Computed values

[evGW0@PBEsol] MgZnGeSeS3 (P1): calculated band gap E_g = 3.50 eV
[PBEsol+D3] alpha-copper indium diselenide: atomic volume = 24.1 Å^3/atom [expt.: volume 24.29 Å³/atom (diffraction)]
[DFT (r2SCAN)] MgZn4S2Se3 (R3m): directionally averaged hole effective mass (harmonic mean) = 0.393 mₑ
[BEEF-vdW] RuSn2 (I4/mcm), (110) biaxial strain, ε = -1%: average DOS within approximately ±0.2 eV of the Fermi level = 0.724 states/eV per atom, strain-induced change in total energy = 2.921 meV per atom, mean in-plane stress σ_∥ (positive = tensile) = -2.252 GPa